Calculations on hafnium (P6/mmm) with DFT (r2SCAN) yield a density of states N(E) averaged over approximately EF ± 0.2 eV of 0.701 states/eV per atom, a mean carrier speed at the Fermi energy of 3.439 10⁵ m/s, a modulus of rigidity (Hill average) of 69.58 GPa, a VRH-averaged elastic modulus E of 172.9 GPa, an elastic stiffness coefficient c11 of 208.6 GPa and an elastic stiffness coefficient c12 of 74.24 GPa. Measurements on Hf (hcp, P63/mmc) find a shear modulus of 56 GPa and a Young's modulus of 138 GPa (294 K).
With DFT (PBEsol), we obtain for ZrCu (P4/nmm) a density of states N(E) averaged over approximately EF ± 0.2 eV of 0.587 states/eV per atom, a mean carrier speed at the Fermi energy of 4.965 10⁵ m/s, a direction-averaged ωp of 5.021 eV, a Drude ħω_p (ab-plane component) of 5.256 eV, a c-axis Drude plasma frequency of 4.515 eV and a mean ρ0 × λ over crystal directions of 10.59 10⁻¹⁶ Ω m².
With DFT (PBE), we obtain for TiTaCN (P4/mmm) a density of states N(E) averaged over approximately EF ± 0.2 eV of 0.352 states/eV per atom and a mean carrier speed at the Fermi energy of 7.765 10⁵ m/s.
With PW91, we obtain for Al3N2Sb (P3m1) a density of states N(E) averaged over approximately EF ± 0.2 eV of 0.170 states/eV per atom.
With DFT (r2SCAN), we obtain for FeSi-type AlPt (at a pressure of 1.5 GPa) a density of states N(E) averaged over approximately EF ± 0.2 eV of 0.155 states/eV per atom.
Calculations on V (Im-3m) (+1% biaxial strain in the (001) plane) with DFT (PBE) yield a density of states N(E) averaged over approximately EF ± 0.2 eV of 1.818 states/eV per atom, a mean carrier speed at the Fermi energy of 3.835 10⁵ m/s, a direction-averaged ωp of 7.969 eV, a Drude ħω_p (ab-plane component) of 7.916 eV, a c-axis Drude plasma frequency of 8.074 eV and a mean ρ0 × λ over crystal directions of 3.541 10⁻¹⁶ Ω m². As measured, unstrained V (Im-3m) has a plasma energy of 5.29 eV (from infrared Drude fit, optical) and a plasma energy of 5.16 eV (Drude fit by eye to infrared optical constants).
With DFT (PBE), we obtain for B2 ZrRu (Pm-3m) (+3% biaxial strain in the (001) plane, other dimensions held) a density of states N(E) averaged over approximately EF ± 0.2 eV of 0.330 states/eV per atom, a direction-averaged ωp of 4.289 eV, a Drude ħω_p (ab-plane component) of 4.258 eV, a c-axis Drude plasma frequency of 4.349 eV, a mean ρ0 × λ over crystal directions of 18.85 10⁻¹⁶ Ω m² and an ab-plane ρ × λ of 18.76 10⁻¹⁶ Ω m².
With DFT (PBE), we obtain for WGeSi (P4/nmm) a density of states N(E) averaged over approximately EF ± 0.2 eV of 0.166 states/eV per atom.
Calculations on Al₅RhW₂ (P4/mmm) with DFT (PBEsol) yield a density of states N(E) averaged over approximately EF ± 0.2 eV of 0.638 states/eV per atom, a modulus of rigidity (Hill average) of 76.03 GPa, a VRH-averaged elastic modulus E of 198.9 GPa, an elastic stiffness coefficient c11 of 242.9 GPa, an elastic stiffness coefficient c12 of 166.8 GPa and an elastic stiffness coefficient c13 of 116.3 GPa.
With DFT (LDA), we obtain for Sc3ZnC (Pm-3m) a density of states N(E) averaged over approximately EF ± 0.2 eV of 1.497 states/eV per atom.
With DFT (r2SCAN), we obtain for OsO2 (P42/mnm) (-1.5% biaxial strain in the (110) plane) a density of states N(E) averaged over approximately EF ± 0.2 eV of 0.388 states/eV per atom, a direction-averaged ωp of 3.529 eV, a mean ρ0 × λ over crystal directions of 16.09 10⁻¹⁶ Ω m², a strain energy of 12.41 meV per atom and an average of the two in-plane principal stresses (tension taken as positive) of -12.86 GPa.
With DFT (LDA), we obtain for Pb₂AgLa (P4/nmm) a density of states N(E) averaged over approximately EF ± 0.2 eV of 0.523 states/eV per atom.
With WC, we obtain for AlB2-type scandium diboride (P6/mmm) a density of states N(E) averaged over approximately EF ± 0.2 eV of 0.304 states/eV per atom and a mean carrier speed at the Fermi energy of 6.055 10⁵ m/s.
With LDA (VWN), we obtain for YCu (Pm-3m) a density of states N(E) averaged over approximately EF ± 0.2 eV of 0.571 states/eV per atom, a mean carrier speed at the Fermi energy of 5.947 10⁵ m/s, a direction-averaged ωp of 5.220 eV and a mean ρ0 × λ over crystal directions of 11.16 10⁻¹⁶ Ω m².
With DFT (LDA), we obtain for VTaSi (P3m1) a density of states N(E) averaged over approximately EF ± 0.2 eV of 0.634 states/eV per atom.
With DFT (PBEsol), we obtain for Co₂AgTa (P4/mmm) (remark: doubtful) a density of states N(E) averaged over approximately EF ± 0.2 eV of 0.153 states/eV per atom.